compound; space group; method; atomic volume [Å3/atom]; experiment
rhombohedral intermetallic AuSn2; R-3m; SOGGA; 24.4; AuSn2 (Pbca): volume 23.72 Å³/atom (diffraction)
rhombohedral LuInB2O6; R-3; hybrid DFT (HSE06); 11.0; -